{"formula": "Ag4AlIn3Te8", "sg": "C2", "xc": "PET-OMat-S (machine-learned potential)", "volume [Å³/atom]": 34}
{"formula": "Zr2CoNiIn", "sg": "Cmmm", "xc": "PBEsol", "volume [Å³/atom]": 17}
{"formula": "2H-LaBr2", "sg": "P63/mmc", "xc": "PBE+D3(BJ)", "volume [Å³/atom]": 33, "experiment": "volume = 33.71 Å³/atom (diffraction)"}
{"formula": "InAlO3", "sg": "R-3c", "xc": "PBE", "volume [Å³/atom]": 12}
{"formula": "Al2NP", "sg": "R3m", "xc": "PBEsol", "volume [Å³/atom]": 15}
{"formula": "Ga2Al2Sb3As", "sg": "R3m", "xc": "PET-MAD-S 1.6 (machine-learned potential)", "volume [Å³/atom]": 28}
{"formula": "WSSe", "sg": "P-3m1", "xc": "PBE+D3(BJ)", "volume [Å³/atom]": 19}
{"formula": "IrPd", "sg": "P4/mmm", "xc": "PBE", "volume [Å³/atom]": 15}